DFT results

Compound, Symmetry, System, Method, Remark, Result, observed
AuF6Mn, P-1, -, r2SCAN+U, -, D_calc 5.53 g/cc; energy above the convex hull of competing phases 22 meV atom⁻¹, -
CsMnBrCl3, Cmcm, -, r2SCAN+U+rVV10, the magnetic order is undecided, magnetic moment per atom 0.67 μB/atom, -
CoO(OH) (cobalt oxyhydroxide), Pna21, -, r2SCAN+rVV10, -, magnetic moment per atom 0.00 μB/atom, -
Al2F7Rb, P4/mmm, -, r²SCAN, -, D_calc 3.42 g/cc; energy above the convex hull of competing phases 52 meV atom⁻¹; cohesive energy per atom 5.10 eV per atom, -
F13Tl5Zn2, I4/mmm, -, r²SCAN, -, magnetic moment per atom 0.00 μB/atom, -
AlCo2Fe3O8, R3m, -, PBE+U, -, magnetic moment per atom 1.07 μB/atom, -
Hf5Sn2Se12, C2/m, -, r2SCAN+rVV10, -, D_calc 6.43 g/cc; energy above the convex hull of competing phases 65 meV atom⁻¹; cohesive energy per atom 5.09 eV per atom, -
L10 CdPt, -, -, r²SCAN, -, D_calc 15.01 g/cc; cohesive energy per atom 3.78 eV per atom; electronic density of states at the Fermi level N(EF) 0.26 per eV per atom, -
Na2O6TeZn2, C2221, -, the RPA on the volume (on PBEsol's orbitals), -, V_RPA 12.26 A^3/atom, -
alpha-TeO2, P41212, -, r2SCAN+D4, -, volume per atom 14.7 A^3/atom, volume = 14.70 Å³/atom (diffraction)
O12Ru3SnSr4, P21/c, -, r²SCAN, -, D_calc 6.45 g/cc; energy above the convex hull of competing phases 22 meV atom⁻¹; cohesive energy per atom 5.31 eV per atom; electronic density of states at the Fermi level N(EF) 0.05 per eV per atom, -
Fe2S3, C2/m, -, r²SCAN, -, D_calc 3.75 g/cc; energy above the convex hull of competing phases 76 meV atom⁻¹; cohesive energy per atom 4.10 eV per atom; electronic density of states at the Fermi level N(EF) 0.06 per eV per atom, Fe2S3 (phase not stated): density = 4.3 g/cm³ (293 K)
LaPb2, I41/amd, -, r²SCAN, -, enthalpy of formation -0.66 eV per atom, "LaPb2 (phase not stated): formation enthalpy = -180.8 kJ/mol, or -0.6246 eV/atom (direct isoperibol calorimetry)"
H4O8Si3, C2, -, DD-r2SCANH, -, DD-r2SCANH minimum direct gap minus fundamental gap 0.00 eV, -
PaRbS3, Pm-3m, -, an optimally tuned hybrid (PBE-based), -, optimally tuned short-range exact-exchange fraction 26.1 %; Wannier function spread (tuning orbital) 2.51 Å², -
Cs2NO2Ta, Cmcm, -, r²SCAN, -, enthalpy of formation -1.92 eV per atom, -
AgMnF3, I4/mcm, element: Mn, r2SCAN+U+V, -, mean Hubbard parameter U from r2SCAN linear-response calculations 5.03 eV; average metal–ligand intersite Hubbard V from linear response (r2SCAN) 1.16 eV, -
CsAlI4, I-4, -, G₀W₀@r2SCAN, -, "calculated Eg,dir − Eg (G0W0, no excitonic effects) 0.17 eV", -
BaNiO2, P3121, -, r2SCAN+U, -, largest atomic magnetic moment 1.59 μB; volume magnetization μ0M 0.35 T; E(lowest non-FM order) − E(FM) 2.5 meV per magnetic atom, -
AuO5TeTl3, P-1, -, r2SCAN+rVV10, -, volume per atom 17.1 A^3/atom, -
CsSO3F (cesium fluorosulfate), Ima2, -, "r2SCAN, on the structure from HSE06, of the electrons alone", -, refractive index n (r2SCAN) 1.450; optical birefringence from the r2SCAN functional 0.032, "CsSO3F (phase not stated): refractive index = 1.4645 (at 589 nm, along c)"
AlH8MgSc, P2, -, r²SCAN, -, calculated band-gap energy 2.16 eV, -
AlPt2Sc, P63/mmc, -, r²SCAN, -, bulk modulus 164 GPa; G 46 GPa; Young modulus 127 GPa, -
Co2N3Y3, I4/mmm, -, r²SCAN, -, D_calc 6.16 g/cc; energy above the convex hull of competing phases 225 meV atom⁻¹; cohesive energy per atom 5.77 eV per atom; electronic density of states at the Fermi level N(EF) 0.08 per eV per atom, -
C5H10PN, P1, -, r2SCAN+D4, -, D_calc 1.07 g/cc; energy above the convex hull of competing phases 162 meV atom⁻¹, -
TaAs2 (tantalum diarsenide), C2/m, -, HSE06, -, calculated band-gap energy 0.00 eV, -
O12Sc6U, R-3, -, r²SCAN, -, enthalpy of formation -3.74 eV per atom, -
MgCoWCl7, C2/m, -, r2SCAN+U+rVV10, -, volume per atom 22.7 A^3/atom, -
Bi2F5KO, Cccm, -, PBE, -, enthalpy of formation -2.30 eV per atom, -
Sb7AsO12, R3m, -, r²SCAN, -, D_calc 5.18 g/cc; energy above the convex hull of competing phases 4 meV atom⁻¹; cohesive energy per atom 4.09 eV per atom, -
ClO4PbRe, P63/m, -, r2SCAN+rVV10, -, enthalpy of formation -1.64 eV per atom, -
SrTl2, P63/mmc, -, r²SCAN, -, calculated band-gap energy 0.00 eV, -